antiperovskite Sc3BIn (space group Pm-3m, #221) by optB88-vdW => electronic DOS in a window of about ±0.2 eV centered on the Fermi energy 1.088 states/eV per atom
VW2MoC4 (space group Pmm2, #25) by DFT (PBE) => electronic DOS in a window of about ±0.2 eV centered on the Fermi energy 0.408 states/eV per atom
CaZn2Sb2 (space group P-3m1), +2% biaxial strain in the (0001) plane by r²SCAN+SOC (remark: doubtful) => electronic DOS in a window of about ±0.2 eV centered on the Fermi energy 0.032 states/eV per atom
Ti2RuAl (space group Fm-3m) by DFT (PBEsol) => electronic DOS in a window of about ±0.2 eV centered on the Fermi energy 0.927 states/eV per atom, mean magnitude of the group velocity on the Fermi surface 2.319 10⁵ m/s, G_VRH 32.92 GPa, Hill-averaged Young's modulus 92.81 GPa, direction-averaged Drude plasma frequency 3.155 eV, ρ_0λ averaged over transport directions 12.39 10⁻¹⁶ Ω m²
Hf2Pd (space group I4/mmm, #139) by DFT (PBE) => electronic DOS in a window of about ±0.2 eV centered on the Fermi energy 0.626 states/eV per atom, mean magnitude of the group velocity on the Fermi surface 4.657 10⁵ m/s
CsCl-type LuMg by DFT (PBEsol) => electronic DOS in a window of about ±0.2 eV centered on the Fermi energy 1.134 states/eV per atom, mean magnitude of the group velocity on the Fermi surface 3.723 10⁵ m/s, G_VRH 26.66 GPa, Hill-averaged Young's modulus 67.32 GPa, single-crystal elastic constant C11 60.50 GPa, single-crystal elastic constant C12 40.64 GPa
WNb (space group Pm-3m, #221) by AM05 => electronic DOS in a window of about ±0.2 eV centered on the Fermi energy 0.584 states/eV per atom
fcc Ir (space group Fm-3m), +3.6% uniaxial strain along [001] by r2SCAN meta-GGA => electronic DOS in a window of about ±0.2 eV centered on the Fermi energy 0.909 states/eV per atom, mean magnitude of the group velocity on the Fermi surface 7.990 10⁵ m/s, direction-averaged Drude plasma frequency 10.56 eV, Drude ħω_p (ab-plane component) 10.47 eV, intraband plasma energy for polarisation parallel to the c axis 10.74 eV, ρ_0λ averaged over transport directions 3.782 10⁻¹⁶ Ω m²; vs measured: Ir (Fm-3m): product of resistivity and mean free path = 3.8 10⁻¹⁶ Ω m² (film, 295 K, by Fuchs' model, Fuchs-Sondheimer fit of resistivity against thickness)
CaRu2P2 (space group I4/mmm, #139) by r2SCAN meta-GGA => electronic DOS in a window of about ±0.2 eV centered on the Fermi energy 0.256 states/eV per atom, direction-averaged Drude plasma frequency 4.218 eV, Drude ħω_p (ab-plane component) 3.879 eV, intraband plasma energy for polarisation parallel to the c axis 4.826 eV, ρ_0λ averaged over transport directions 18.49 10⁻¹⁶ Ω m², (ρλ)_ab 21.45 10⁻¹⁶ Ω m²
W2IrCu (space group Pmm2, #25) by DFT (PBEsol) => electronic DOS in a window of about ±0.2 eV centered on the Fermi energy 0.642 states/eV per atom, mean magnitude of the group velocity on the Fermi surface 4.033 10⁵ m/s, G_VRH 120.9 GPa, Hill-averaged Young's modulus 320.6 GPa, direction-averaged Drude plasma frequency 4.977 eV, ρ_0λ averaged over transport directions 9.676 10⁻¹⁶ Ω m²
B2 MgAg (space group Pm-3m, #221) by DFT (PBEsol) => electronic DOS in a window of about ±0.2 eV centered on the Fermi energy 0.280 states/eV per atom, mean magnitude of the group velocity on the Fermi surface 12.71 10⁵ m/s, direction-averaged Drude plasma frequency 8.507 eV, ρ_0λ averaged over transport directions 9.126 10⁻¹⁶ Ω m²
AlHfC2 (space group P-6m2) by DFT (PBEsol) => electronic DOS in a window of about ±0.2 eV centered on the Fermi energy 0.613 states/eV per atom, mean magnitude of the group velocity on the Fermi surface 4.134 10⁵ m/s, G_VRH 62.63 GPa, Hill-averaged Young's modulus 167.1 GPa, direction-averaged Drude plasma frequency 5.107 eV, Drude ħω_p (ab-plane component) 3.206 eV
ZrMoSi2 (space group R-3m, #166), cell parameters taken from ZrTaSi2 by r2SCAN meta-GGA => electronic DOS in a window of about ±0.2 eV centered on the Fermi energy 0.591 states/eV per atom, mean magnitude of the group velocity on the Fermi surface 3.518 10⁵ m/s, G_VRH 49.33 GPa, Hill-averaged Young's modulus 130.3 GPa, single-crystal elastic constant C11 189.7 GPa, single-crystal elastic constant C12 76.54 GPa
VNbCB (space group P3m1, #156), cell parameters taken from VNbCN by DFT (PBE) => electronic DOS in a window of about ±0.2 eV centered on the Fermi energy 0.500 states/eV per atom, mean magnitude of the group velocity on the Fermi surface 4.095 10⁵ m/s
C40 vanadium disilicide (space group P6222, #180) by r2SCAN meta-GGA => electronic DOS in a window of about ±0.2 eV centered on the Fermi energy 0.548 states/eV per atom
NbZn2 (space group Fd-3m) by r2SCAN meta-GGA => electronic DOS in a window of about ±0.2 eV centered on the Fermi energy 0.386 states/eV per atom, G_VRH 97.77 GPa, Hill-averaged Young's modulus 242.7 GPa, single-crystal elastic constant C11 295.0 GPa, single-crystal elastic constant C12 86.82 GPa, single-crystal elastic constant C44 93.76 GPa
NbZrTi2N4 (space group P4/mmm, #123), cell parameters taken from HfZrTi2N4 by TPSS => electronic DOS in a window of about ±0.2 eV centered on the Fermi energy 0.415 states/eV per atom
tantalum trialuminide (space group Cmmm, #65), cell parameters taken from TaW3 by r2SCAN meta-GGA => electronic DOS in a window of about ±0.2 eV centered on the Fermi energy 0.425 states/eV per atom, mean magnitude of the group velocity on the Fermi surface 6.950 10⁵ m/s, direction-averaged Drude plasma frequency 6.421 eV, ρ_0λ averaged over transport directions 9.685 10⁻¹⁶ Ω m²
AlCu (space group P4/nmm, #129) by LAK => electronic DOS in a window of about ±0.2 eV centered on the Fermi energy 0.214 states/eV per atom, mean magnitude of the group velocity on the Fermi surface 9.999 10⁵ m/s
PtGeO2 (space group R-3m, #166) by DFT (PBEsol) => electronic DOS in a window of about ±0.2 eV centered on the Fermi energy 0.428 states/eV per atom, mean magnitude of the group velocity on the Fermi surface 4.318 10⁵ m/s, G_VRH 45.20 GPa, Hill-averaged Young's modulus 124.2 GPa, single-crystal elastic constant C11 188.5 GPa, single-crystal elastic constant C12 111.1 GPa
AgCuSn2 (space group P-3m1) by DFT (PBEsol) => electronic DOS in a window of about ±0.2 eV centered on the Fermi energy 0.340 states/eV per atom, mean magnitude of the group velocity on the Fermi surface 10.65 10⁵ m/s, G_VRH 30.34 GPa, Hill-averaged Young's modulus 81.17 GPa, single-crystal elastic constant C11 116.9 GPa, single-crystal elastic constant C12 74.20 GPa
tetragonal diplatinum silicide, uniaxial strain ∥ [100]: +2.25%, transverse dimensions constant by vdW-DF-C09 => electronic DOS in a window of about ±0.2 eV centered on the Fermi energy 0.264 states/eV per atom, mean magnitude of the group velocity on the Fermi surface 10.14 10⁵ m/s, strain energy 7.464 meV per atom, axial stress under uniaxial loading (tensile positive) 6.522 GPa
antiperovskite Ti3AlC by DFT (PBE) => electronic DOS in a window of about ±0.2 eV centered on the Fermi energy 0.603 states/eV per atom
rock salt zirconium nitride, uniaxial [110] strain of +1.5% by r2SCAN meta-GGA => electronic DOS in a window of about ±0.2 eV centered on the Fermi energy 0.326 states/eV per atom, mean magnitude of the group velocity on the Fermi surface 10.30 10⁵ m/s, direction-averaged Drude plasma frequency 8.795 eV, ρ_0λ averaged over transport directions 6.814 10⁻¹⁶ Ω m², strain energy 2.704 meV per atom, axial stress under uniaxial loading (tensile positive) 4.962 GPa; vs measured: ZrN (Fm-3m): plasma energy = 8.08 eV (film, Drude-Lorentz fit to a published dielectric function)
CoAgAl3 (space group P3m1), on the lattice of CoCuAl3 by r2SCAN meta-GGA => electronic DOS in a window of about ±0.2 eV centered on the Fermi energy 0.227 states/eV per atom, direction-averaged Drude plasma frequency 4.885 eV, Drude ħω_p (ab-plane component) 5.307 eV, intraband plasma energy for polarisation parallel to the c axis 3.906 eV, ρ_0λ averaged over transport directions 15.61 10⁻¹⁶ Ω m², (ρλ)_ab 13.13 10⁻¹⁶ Ω m²
silver (space group Fm-3m, #225) by DFT-LDA => electronic DOS in a window of about ±0.2 eV centered on the Fermi energy 0.257 states/eV per atom, mean magnitude of the group velocity on the Fermi surface 14.37 10⁵ m/s
B2 MgLa (space group Pm-3m), -1% uniaxial strain along [001] by DFT (PBEsol) => electronic DOS in a window of about ±0.2 eV centered on the Fermi energy 0.986 states/eV per atom, mean magnitude of the group velocity on the Fermi surface 3.730 10⁵ m/s, direction-averaged Drude plasma frequency 3.816 eV, Drude ħω_p (ab-plane component) 3.834 eV, intraband plasma energy for polarisation parallel to the c axis 3.779 eV, ρ_0λ averaged over transport directions 14.31 10⁻¹⁶ Ω m²
Nb2AlC MAX phase (space group P63/mmc), -3% biaxial strain in the (10-10) plane by DFT-LDA => electronic DOS in a window of about ±0.2 eV centered on the Fermi energy 0.395 states/eV per atom
Ti2CGe MAX phase (space group P63/mmc) by DFT (PBE) => electronic DOS in a window of about ±0.2 eV centered on the Fermi energy 0.411 states/eV per atom
ScS (space group Fm-3m), on the lattice of ScSe by DFT (PBEsol) => electronic DOS in a window of about ±0.2 eV centered on the Fermi energy 0.630 states/eV per atom, mean magnitude of the group velocity on the Fermi surface 6.358 10⁵ m/s, direction-averaged Drude plasma frequency 5.994 eV, ρ_0λ averaged over transport directions 9.220 10⁻¹⁶ Ω m²
L12 Pt3In (space group Pm-3m) by r2SCAN meta-GGA => electronic DOS in a window of about ±0.2 eV centered on the Fermi energy 0.725 states/eV per atom, mean magnitude of the group velocity on the Fermi surface 4.135 10⁵ m/s
C15 ZrMo2 (space group Fd-3m, #227) by DFT (PBEsol) => electronic DOS in a window of about ±0.2 eV centered on the Fermi energy 0.531 states/eV per atom, direction-averaged Drude plasma frequency 5.129 eV, ρ_0λ averaged over transport directions 11.40 10⁻¹⁶ Ω m²